Simulation summary

Q: What does PET-OMat-S (machine-learned potential) give for La4Sc4Ge4CN in Cmmm (+0.8% uniaxial strain along [100])?
A: The V/N is 23 Å^3/atom.

Q: What does PBEsol give for PuAl3 in Pm-3m?
A: The V/N is 19 Å^3/atom.

Task: estimate the PBEsol result for double perovskite Ba2GdSbO6.
Answer: V/N 15 Å^3/atom

Experimentally, Cs2O (R-3m) has a volume of 33.10 Å³/atom (diffraction).
Task: estimate the r2SCAN result for Cs2O in Pnma.
Answer: V/N 31 Å^3/atom

Q: What does PBEsol give for Ba5MgTe5S in Cm?
A: The V/N is 38 Å^3/atom.

When unstrained VCo3 (P6/mmm) is measured, the volume is 11.21 Å³/atom (diffraction).
Task: estimate the HSE06 result for VCo3 in P6_3/mmc (-2% biaxial strain in the (10-10) plane).
Answer: V/N 10 Å^3/atom

Q: What does r2SCAN+rVV10 give for Hf6CuAuAl4 in I4/mmm?
A: The V/N is 18 Å^3/atom.

Q: What does r2SCAN give for MoRu5 in Cmmm (+1% biaxial strain in the (001) plane)?
A: The V/N is 14 Å^3/atom.

Task: estimate the SevenNet-l3i5 (machine-learned potential) result for Ag3HfBr7 in Cm.
Answer: V/N 37 Å^3/atom

Task: estimate the OFR2 result for Mo2RhNi in P4/mmm.
Answer: V/N 14 Å^3/atom

Q: What does r2SCAN give for CuSnCl3 in Pm?
A: The V/N is 27 Å^3/atom.

Task: estimate the PBEsol result for SrY2S3 in Immm.
Answer: V/N 22 Å^3/atom